DFT results

crystal; space group; case; functional; result; expt.
BaCaTi2O6; Pmc21; -; r²SCAN; "shear modulus 59 GPa; Young's modulus E 153 GPa"; -
YbAl3; Pm-3m; -; GGA-PBEsol; E_f -0.38 eV per atom; formation enthalpy -130 kJ/mol (give or take 0.021, by direct calorimetry)
SrLa2TaS6Cl; P21; -; r²SCAN; magnetic moment 0.00 μ_B/atom; -
CsTh2Te3; P4/mmm; -; r²SCAN; incompressibility 49 GPa; -
Ni2PtGa3; P212121; (010) face, non-spin-polarized; r²SCAN; workfunction 4.53 eV; -
Ba7Bi4Al4O7; P-31c; -; r²SCAN; V/N 28.2 Å3/atom; -
Ti6RhGa; F4132; -; r²SCAN; E_f -0.42 eV per atom; -
AlGeP; P3m1; -; r²SCAN; "ρ_calc 3.38 g cm⁻³; energy relative to competing phases 63 meV/atom; cohesive energy of the solid 4.06 eV per atom"; -
PdSiO3; R-3; -; r²SCAN; "shear modulus 36 GPa; Young's modulus E 96 GPa"; -
HgZnBe2Te4; P2221; -; r2SCAN+rVV10; incompressibility 54 GPa; -
CrPt4Ga2; Ibam; -; r²SCAN; E_f -0.48 eV per atom; -
Sr5Ir4As4Cl2F4; I4/mmm; (001) face; r2SCAN+rVV10; surface energy 0.33 J/m²; -